Simulation summary

rock-salt cadmium selenide | PBEsol | cell volume per atom 22.4 Å³ per atom; vs experiment: CdSe (P63mc): volume = 28.05 Å³/atom (diffraction)
Nb₂Ti₃CN₄ (space group R3m, #160), +1% [0001] uniaxial strain | PBEsol | average DOS within approximately ±0.2 eV of the Fermi level 0.354 states/eV per atom | strain energy Es 1.105 meV/atom | longitudinal stress in uniaxial tension (+) or compression (−) 3.820 GPa
CPb₃ (space group P4̄m2, #115) | PBEsol | calculated density 9.781 g/cm^3 | mean nearest-neighbor separation 2.538 angstrom | length of lattice vector a 3.562 angstrom | length of lattice vector c 8.479 angstrom | mean first-shell distance at the Pb site 2.808 angstrom
Ni₄B₃ (space group C2/c, #15) | LDA | cell volume per atom 8.1 Å³ per atom; vs experiment: volume = 8.52 Å³/atom (diffraction)